{"compound": "intermetallic PtInAl2", "space_group": "P-3m1, #164", "method": "PET-OMAD-S (machine-learned potential)", "volume [Å³ per atom]": 20.1}
{"compound": "SnSi", "space_group": "Pmma", "system": "-1% biaxial strain in the (010) plane", "method": "MACE-MPA-0 (machine-learned potential)", "volume [Å³ per atom]": 26.8}
{"compound": "SiO2", "space_group": "Ima2, #46", "method": "non-SCC DFTB (tight binding)", "volume [Å³ per atom]": 16.8, "experiment": "SiO2 (P3221): volume = 12.55 Å³/atom (diffraction)"}
{"compound": "antiperovskite Sr3PbO", "space_group": "Pm-3m", "method": "PET-MAD-S 1.6 (machine-learned potential)", "volume [Å³ per atom]": 27.6, "experiment": "volume = 27.32 Å³/atom (diffraction)"}
{"compound": "rhenium tungsten molybdenum oxide (ReWMo2O12)", "space_group": "I4mm, #107", "system": "+1.2% uniaxial deformation along [001]", "method": "PBEsol", "volume [Å³ per atom]": 13.8}
{"compound": "Ga4Se3S", "space_group": "P3m1, #156", "system": "P3m1 configuration, 0% heteroatomic pairs", "method": "PBE+D3(BJ)", "volume [Å³ per atom]": 23.6}
{"compound": "indium gallium arsenide (In2Ga3As5)", "space_group": "R3m, #160", "method": "PBEsol", "volume [Å³ per atom]": 24.9}
{"compound": "hexagonal VSi2", "method": "PBE", "volume [Å³ per atom]": 12.8, "experiment": "volume = 12.82 Å³/atom (diffraction)"}
{"compound": "In2PAs", "space_group": "P-4m2", "system": "+3% uniaxial strain along [100]", "method": "GFN1-xTB (tight binding)", "volume [Å³ per atom]": 27.5}
{"compound": "hcp Mg", "space_group": "P6_3/mmc, #194", "method": "LDA", "volume [Å³ per atom]": 21.6, "experiment": "volume = 23.24 Å³/atom (diffraction)"}
{"compound": "indium cobalt antimonide (InCo2Sb)", "space_group": "P-6m2, #187", "method": "SevenNet-0 (machine-learned potential)", "remark": "doubtful: it relaxed to a cell whose proportions differ from the given one's by over 8%", "volume [Å³ per atom]": 17.2}
{"compound": "magnesioferrite (MgFe2O4)", "method": "CHGNet 0.3.0 (machine-learned potential)", "remark": "not the ground state", "volume [Å³ per atom]": 11.1, "experiment": "volume = 10.43 Å³/atom (diffraction)"}
{"compound": "Zr3Si3N8", "space_group": "R3, #146", "method": "PET-OMAD-S (machine-learned potential)", "volume [Å³ per atom]": 11.6}
{"compound": "cubic ZrO2", "space_group": "Fm-3m", "method": "PBE", "volume [Å³ per atom]": 11.2, "experiment": "volume = 11.34 Å³/atom (diffraction)"}
{"compound": "calcium silver gallium antimonide (CaAgGaSb2)", "space_group": "P3m1, #156", "system": "(10-10) biaxial strain, ε = -1%", "method": "PBEsol", "volume [Å³ per atom]": 26.0}
{"compound": "Ag3In4", "space_group": "I4/mmm", "method": "PET-OMat-S (machine-learned potential)", "volume [Å³ per atom]": 22.0}
{"compound": "intermetallic Ru3Rh", "space_group": "Pm-3m, #221", "system": "(110) biaxial strain, ε = +1%", "method": "PBEsol", "volume [Å³ per atom]": 13.6}
{"compound": "copper vanadium oxide (Cu3VO4)", "space_group": "I-42m, #121", "system": "at 6 GPa", "method": "PET-OMat-S (machine-learned potential)", "volume [Å³ per atom]": 11.4}
{"compound": "Cs2AuSbBr6", "space_group": "P4/mmm, #123", "method": "PET-MAD-S 1.6 (machine-learned potential)", "volume [Å³ per atom]": 36.3}
{"compound": "R8 Si", "method": "spline MEAM (force field)", "remark": "doubtful: this method may have relaxed the cell to another structure than the given one", "volume [Å³ per atom]": 17.2, "experiment": "Si (Fd-3m): volume = 20.02 Å³/atom (diffraction)"}
{"compound": "tantalum niobium tungsten sulfide (TaNbW2S8)", "space_group": "Pm, #6", "method": "PET-OMAD-S (machine-learned potential)", "volume [Å³ per atom]": 17.8}
{"compound": "Ti2CN", "space_group": "R-3m, #166", "system": "+1.2% uniaxial deformation along [1-100]", "method": "PET-OMat-S (machine-learned potential)", "volume [Å³ per atom]": 10.0}
{"compound": "ScAlO3", "space_group": "R3c", "system": "-0.8% biaxial strain in the (0001) plane", "method": "PET-OMat-S (machine-learned potential)", "volume [Å³ per atom]": 9.9, "experiment": "unstrained ScAlO3 (Pnma): volume = 9.30 Å³/atom (293 K, diffraction)"}
{"compound": "HfGe2SiO8", "space_group": "P3, #143", "method": "PBEsol", "volume [Å³ per atom]": 18.6}